Simulation summary

r2SCAN run on Y4Ge in P21/c (remark: the magnetic order is undecided) finished: site magnetic moment (max.) = 0.40 μ_B, net magnetization = 0.14 T, abs((N_↑ − N_↓)/(N_↑ + N_↓)) at EF = 9 %
r2SCAN+rVV10 run on Mn3RuGaSb5 in C2/m, no. 12 (remark: the magnetic order is undecided) finished: site magnetic moment (max.) = 3.67 μ_B, net magnetization = 0.59 T, abs((N_↑ − N_↓)/(N_↑ + N_↓)) at EF = 21 %, min(E_non-FM) − EFM = 2 meV per magnetic atom
r2SCAN+U run on PbNi2SnO6 in R3, no. 146 finished: site magnetic moment (max.) = 1.68 μ_B, net magnetization = 0.00 T, min(E_non-FM) − EFM = -30 meV per magnetic atom
r2SCAN run on Co2CrGa in Fm-3m finished: site magnetic moment (max.) = 1.65 μ_B, net magnetization = 0.79 T, abs((N_↑ − N_↓)/(N_↑ + N_↓)) at EF = 66 %, min(E_non-FM) − EFM = 5 meV per magnetic atom; vs measured: saturation moment per atom 0.752 μB (L2_1 Heusler)
r2SCAN run on Y4Mn3Ga4Al in R3m, no. 160 finished: site magnetic moment (max.) = 3.80 μ_B, net magnetization = 0.00 T, abs((N_↑ − N_↓)/(N_↑ + N_↓)) at EF = 0.00 %, min(E_non-FM) − EFM = -153 meV per magnetic atom
r2SCAN run on Mn2Ni3Si3 in Pm, no. 6 finished: site magnetic moment (max.) = 3.23 μ_B, net magnetization = 0.00 T, abs((N_↑ − N_↓)/(N_↑ + N_↓)) at EF = 0.00 %, min(E_non-FM) − EFM = -8 meV per magnetic atom
r2SCAN run on NbMo3Fe4Si3P in Pm, no. 6 finished: site magnetic moment (max.) = 2.32 μ_B, net magnetization = 0.02 T, abs((N_↑ − N_↓)/(N_↑ + N_↓)) at EF = 5 %, min(E_non-FM) − EFM = -36 meV per magnetic atom
r2SCAN+U run on FeTi(BO3)2 in R-3, no. 148 finished: site magnetic moment (max.) = 3.51 μ_B, net magnetization = 0.00 T, min(E_non-FM) − EFM = -1 meV per magnetic atom
r2SCAN run on K2Ba3Nb2Re2O13 in Cmcm, no. 63 finished: site magnetic moment (max.) = 1.20 μ_B, net magnetization = 0.00 T, abs((N_↑ − N_↓)/(N_↑ + N_↓)) at EF = 0.00 %, min(E_non-FM) − EFM = -164 meV per magnetic atom
r2SCAN+U run on CrO(SO4) in C2/c, no. 15 (remark: the magnetic order is undecided) finished: site magnetic moment (max.) = 1.81 μ_B, net magnetization = 0.00 T, min(E_non-FM) − EFM = -1 meV per magnetic atom
r2SCAN+U+rVV10 run on perovskite CuSeO3 in Pnma finished: site magnetic moment (max.) = 0.71 μ_B, net magnetization = 0.20 T, min(E_non-FM) − EFM = 3 meV per magnetic atom; vs measured: saturation moment per atom 0.16 μB (powder, SQUID magnetometry in 1 T); CuSeO3 (monoclinic, P21/c): ordered moment 0.46 μB (for Cu, 1.5 K, neutron diffraction)
r2SCAN run on VCrGe2 in P21/m, no. 11 finished: site magnetic moment (max.) = 2.62 μ_B, net magnetization = 0.00 T, abs((N_↑ − N_↓)/(N_↑ + N_↓)) at EF = 0.00 %